Mg2Pt2TlHgSi2 in P3m1, +0.8% biaxial strain in the (0001) plane by DFT-PBE => density of states within about 0.4 eV of the Fermi level 0.325 states/eV per atom, energy relative to the unstrained cell 0.892 meV/atom, mean in-plane stress, positive in tension 1.052 GPa
Pb2Si6CGe7 in P3m1, at 1.5 GPa by DFT (r2SCAN) => density of states within about 0.4 eV of the Fermi level 0.161 states/eV per atom
B2 MgAu in Pm-3m by DFT-PBE => volume 18.1 Å³/atom; vs observed: volume = 17.48 Å³/atom (diffraction)
rock salt TaC in Fm-3m by optB86b-vdW (remark: without LO-TO splitting) => highest zone-center phonon frequency 550 cm-1
antiperovskite Mn3ZnC in Pm-3m by MACE-MPA-0 (machine-learned potential) => formation energy -0.07 eV/atom
ordered ZnSe0.25Te0.75 in R3m, -1.5% uniaxial strain along [0001] by DFT-PBE => energy relative to the unstrained cell 1.599 meV/atom, uniaxial stress, positive in tension -1.153 GPa
ordered GdGa0.5Al0.5O3 in R-3 by MACE-MPA-0 (machine-learned potential) => lowest optical phonon at the zone centre (negative if imaginary) 17.84 cm⁻¹
AlB2N3 in Cm, at 6 GPa by GW (G0W0 from PBE) => calculated smallest direct gap 4.873 eV